Simulation summary

rutile GeO2 (P42/mnm), ε_biax = +3% in the (001) plane; PBEsol; atomic volume: 9.8 Å³/atom; vs experiment: unstrained GeO2 (P42/mnm): volume 9.23 Å³/atom (diffraction)
SrCd2As2 (C2/m); PBEsol; atomic volume: 25.1 Å³/atom
β-LuBO3; PET-MAD-S 1.6 (machine-learned potential); atomic volume: 11.3 Å³/atom; vs experiment: volume 11.31 Å³/atom (diffraction)
Mg4NiAg3Sb4 (P-43m); LDA; atomic volume: 20.6 Å³/atom
Ca1 Mg1 O2 (R-3m); SevenNet-0 (machine-learned potential); atomic volume: 11.9 Å³/atom
Hf2 Pd1 (I4/mmm), ε_biax = -0.5% in the (001) plane; SevenNet-0 (machine-learned potential); atomic volume: 19.5 Å³/atom; vs experiment: unstrained Hf2 Pd1 (I4/mmm): volume 19.48 Å³/atom (diffraction)
cubic BAs (F-43m), +1.5% biaxial strain in the (001) plane; GFN1-xTB (tight binding); atomic volume: 13.3 Å³/atom; vs experiment: unstrained BAs (F-43m): volume 13.63 Å³/atom (diffraction)
ordered Na0.25Li1.75Se (P-43m); PET-OMat-S (machine-learned potential); atomic volume: 19.2 Å³/atom
rock-salt SrTe (Fm-3m); PET-OMat-S (machine-learned potential); atomic volume: 38.0 Å³/atom
ordered ZnSe0.5S0.5 (P-4m2); AM05; atomic volume: 21.4 Å³/atom
cubic ReO3 (Pm-3m), at 20 GPa; PBE; atomic volume: 12.4 Å³/atom; vs experiment: ReO3 (Pm-3m) at ambient pressure: volume 13.02 Å³/atom (diffraction)
Mo1 Nb1 (Cmme); r2SCAN; atomic volume: 16.7 Å³/atom
Mg2 Sb2 Sr1 (P-3m1), ε_biax = +2% in the (0001) plane; r2SCAN; atomic volume: 31.3 Å³/atom; vs experiment: unstrained Mg2 Sb2 Sr1 (P-3m1): volume 29.96 Å³/atom (diffraction)
body-centered cubic Nb; PBE; atomic volume: 18.1 Å³/atom; vs experiment: volume 18.07 Å³/atom (diffraction)
fluorite-type TiH2, ε_biax = +1% in the (001) plane; PBE; atomic volume: 7.2 Å³/atom; vs experiment: unstrained TiH2 (Fm-3m): volume 7.42 Å³/atom (diffraction)
hcp Zn (P63/mmc); PET-OMAD-S (machine-learned potential); atomic volume: 14.2 Å³/atom; vs experiment: volume 15.21 Å³/atom (diffraction)